compound & symmetry & functional & remark & V/N [Å^3/atom] & measured \\
\hline
Zn$_{6}$ZrY & P-6m2, no. 187 & PET-OMat-S (machine-learned potential) & - & 17.5 & - \\
InBiO4 & Cmmm & SevenNet-0 (machine-learned potential) & - & 14.1 & - \\
ordered Cs$_{0.75}$Na$_{0.25}$Te & Immm, no. 71 & r²SCAN & - & 49.9 & - \\
alpha-magnesium chloride & R-3m, no. 166 & LDA & doubtful: it relaxed to a cell whose proportions differ from the given one's by over 8% & 20.9 & volume 21.88 Å³/atom (diffraction) \\